Computed values

[r²SCAN] HfRh2Cu [P4/mmm]: wavenumber of the lowest-lying optical phonon at the Brillouin zone centre (negative if imaginary) = 121.7 cm⁻¹
[DFT-LDA] Hf4W [I4/m]: wavenumber of the lowest-lying optical phonon at the Brillouin zone centre (negative if imaginary) = 63.55 cm⁻¹
[GGA-PBEsol] ScNbB2 [Amm2]: wavenumber of the lowest-lying optical phonon at the Brillouin zone centre (negative if imaginary) = 262.6 cm⁻¹, λ_ep = 0.453, mean free path of electrons at 300 K = 3.873 nm
[GGA-PBEsol] BaEu4Mg [P4/mmm]: wavenumber of the lowest-lying optical phonon at the Brillouin zone centre (negative if imaginary) = 38.24 cm⁻¹
[GGA-PBEsol] γ-TiCu, (100) biaxial strain, ε = +1.2%: wavenumber of the lowest-lying optical phonon at the Brillouin zone centre (negative if imaginary) = 180.4 cm⁻¹
[r²SCAN] CrCu5 [P4/mmm], in the CrNi5 lattice: wavenumber of the lowest-lying optical phonon at the Brillouin zone centre (negative if imaginary) = 113.5 cm⁻¹
[r²SCAN] ordered Ga0.75Al0.25As0.25Sb0.75 [Pmm2], +2.4% biaxial (100) strain at constant perpendicular cell length: wavenumber of the lowest-lying optical phonon at the Brillouin zone centre (negative if imaginary) = 58.37 cm⁻¹
[GGA-PBEsol] TeS [P1], (001) biaxial strain, ε = -1%: wavenumber of the lowest-lying optical phonon at the Brillouin zone centre (negative if imaginary) = 42.48 cm⁻¹
[HSE06+D3(BJ)] ZrOHI [R-3m]: wavenumber of the lowest-lying optical phonon at the Brillouin zone centre (negative if imaginary) = 62.18 cm⁻¹
[MACE-MPA-0 (machine-learned potential)] CaPtMnSi2 [I-4m2]: wavenumber of the lowest-lying optical phonon at the Brillouin zone centre (negative if imaginary) = 114.2 cm⁻¹
[MACE-MPA-0 (machine-learned potential)] TaNi2In [Fm-3m]: wavenumber of the lowest-lying optical phonon at the Brillouin zone centre (negative if imaginary) = 110.0 cm⁻¹
[GGA-PBEsol] ordered ZnS0.5Se0.5 [P-4m2]: wavenumber of the lowest-lying optical phonon at the Brillouin zone centre (negative if imaginary) = 61.07 cm⁻¹, ε_∞ (isotropic average) = 6.745, long-wavelength index of refraction (isotropic average) = 2.597, linear birefringence (e-ray index minus o-ray index) = -0.008
[DFT-LDA] NiCu2In [P4/mmm]: wavenumber of the lowest-lying optical phonon at the Brillouin zone centre (negative if imaginary) = 126.1 cm⁻¹
[GGA-PBEsol] LaPdSi [P63/mmc]: wavenumber of the lowest-lying optical phonon at the Brillouin zone centre (negative if imaginary) = 69.31 cm⁻¹, phonon-limited basal-plane resistivity at 300 K = 42.04 μΩ cm, c-axis resistivity due to electron-phonon scattering at 300 K = 195.5 μΩ cm, λ_ep = 1.218, mean free path of electrons at 300 K = 2.755 nm
[PET-OMat-S+D3(BJ) (machine-learned potential)] MgTe [R-3m], uniaxial strain ∥ [11-20]: -2%: wavenumber of the lowest-lying optical phonon at the Brillouin zone centre (negative if imaginary) = 61.80 cm⁻¹
[HSE] LaAgSi [I41md], -2.4% biaxial strain in the (001) plane: wavenumber of the lowest-lying optical phonon at the Brillouin zone centre (negative if imaginary) = 67.94 cm⁻¹
[rVV10] Cu2CrS4 [P-42m], -1% biaxial strain in the (001) plane: wavenumber of the lowest-lying optical phonon at the Brillouin zone centre (negative if imaginary) = 90.14 cm⁻¹
[GGA-PBEsol] GeSiC [Imm2], uniaxial strain ∥ [100]: +3%: wavenumber of the lowest-lying optical phonon at the Brillouin zone centre (negative if imaginary) = 121.0 cm⁻¹
[GGA-PBEsol] In3GaP2As2 [Amm2], +2.25% shear strain between [100] and [010]: wavenumber of the lowest-lying optical phonon at the Brillouin zone centre (negative if imaginary) = 43.53 cm⁻¹
[HSE] HfSeH2 [R3m], -2.25% biaxial (0001) strain at constant perpendicular cell length: wavenumber of the lowest-lying optical phonon at the Brillouin zone centre (negative if imaginary) = 181.6 cm⁻¹
[SOGGA11] CaRuGa2 [P4/mmm]: wavenumber of the lowest-lying optical phonon at the Brillouin zone centre (negative if imaginary) = 126.6 cm⁻¹
[MACE-MPA-0 (machine-learned potential)] Cu2CdSnSSe3 [Cm]: wavenumber of the lowest-lying optical phonon at the Brillouin zone centre (negative if imaginary) = 49.78 cm⁻¹
[GGA-PBEsol] Mo2Ga2C [P63/mmc]: wavenumber of the lowest-lying optical phonon at the Brillouin zone centre (negative if imaginary) = 42.59 cm⁻¹, phonon-limited basal-plane resistivity at 300 K = 17.24 μΩ cm, c-axis resistivity due to electron-phonon scattering at 300 K = 127.8 μΩ cm, λ_ep = 0.280, mean free path of electrons at 300 K = 7.123 nm; vs measured: resistivity = 52.5 μΩ cm (polycrystal, 295 K)
[HSE] ordered Zn0.5Cd0.25Hg0.25S0.75Se0.25 [Amm2], (100) biaxial strain, ε = +0.75%: wavenumber of the lowest-lying optical phonon at the Brillouin zone centre (negative if imaginary) = 32.60 cm⁻¹
[SevenNet-0 (machine-learned potential)] Ga3AlN3As [Pm], +2.4% biaxial (001) strain at constant perpendicular cell length: wavenumber of the lowest-lying optical phonon at the Brillouin zone centre (negative if imaginary) = 72.93 cm⁻¹
[PET-OMat-S (machine-learned potential)] VIr [P4/mmm], in the VNi lattice: wavenumber of the lowest-lying optical phonon at the Brillouin zone centre (negative if imaginary) = 230.7 cm⁻¹
[r²SCAN] ordered AuIn0.5Ga0.5Se0.5Te1.5 [P1], under an applied pressure of 6 GPa: wavenumber of the lowest-lying optical phonon at the Brillouin zone centre (negative if imaginary) = 23.93 cm⁻¹
[r²SCAN] Cr2Mn [Cmcm], +1.6% biaxial (010) strain at constant perpendicular cell length: wavenumber of the lowest-lying optical phonon at the Brillouin zone centre (negative if imaginary) = 121.1 cm⁻¹
[HSE] ordered Sr0.5Ca0.5AgAuSi2 [C222]: wavenumber of the lowest-lying optical phonon at the Brillouin zone centre (negative if imaginary) = 60.75 cm⁻¹
[r²SCAN] D019 WCo3 [P6_3/mmc], (0001) biaxial strain, ε = -3%: wavenumber of the lowest-lying optical phonon at the Brillouin zone centre (negative if imaginary) = 107.3 cm⁻¹
[GGA-PBEsol] ordered Ga0.5Al0.5N [P3m1], under an applied pressure of 6 GPa: wavenumber of the lowest-lying optical phonon at the Brillouin zone centre (negative if imaginary) = 178.8 cm⁻¹, lattice thermal conductivity at 300 K, averaged over x, y and z = 194.5 W/m-K, 300 K lattice thermal conductivity (LTC) transverse to the c axis = 224.2 W/m-K, mean κ_lat of the monoisotopic crystal at T = 300 K = 212.8 W/m-K
[GGA-PBEsol] SrCaAgSb [F-43m]: wavenumber of the lowest-lying optical phonon at the Brillouin zone centre (negative if imaginary) = 62.89 cm⁻¹